DFT results

[MACE-MPA-0 (machine-learned potential)] TbH2O2Cl in P21/m (remark: not the ground state): volume = 12 Å³ per atom; vs lab value: volume = 11.88 Å³/atom (140 K, diffraction)
[PET-OMat-S (machine-learned potential)] V3CuAg in Fmm2: volume = 14 Å³ per atom
[r²SCAN+rVV10] RuRh2NiAl4 in P4mm: volume = 13 Å³ per atom
[PBEsol] Pt4NiAl4Co in Amm2: volume = 13 Å³ per atom
[PBEsol] La4Pd3PtSi4 in C2: volume = 22 Å³ per atom
[PBEsol] HfFeGe in I4/mmm: volume = 15 Å³ per atom
[HSE06] FePdPt3 in Cm: volume = 15 Å³ per atom
[PBEsol] CaCo4Sn6 in I-42m: volume = 19 Å³ per atom
[r²SCAN] IrPtCo6Ni2 in Pm: volume = 12 Å³ per atom
[PBEsol] PtPd2Te3Se3 in P3m1: volume = 22 Å³ per atom
[r²SCAN] GdGa2 in P6/mmm: volume = 21 Å³ per atom; vs lab value: volume = 21.30 Å³/atom (diffraction)
[r²SCAN] MnFeAu4Pd3 in Cm: volume = 16 Å³ per atom
[PET-MAD-S 1.6 (machine-learned potential)] YPdAuZn5 in C2/m: volume = 17 Å³ per atom
[PBEsol] ScHfZrAl3 in Imm2: volume = 19 Å³ per atom
[PBEsol] Sr2ZnHg2Al in P-6m2: volume = 26 Å³ per atom
[rVV10] TaSe2 in C2/m: volume = 23 Å³ per atom; vs lab value: TaSe2 (P63/mmc): volume = 21.58 Å³/atom (diffraction)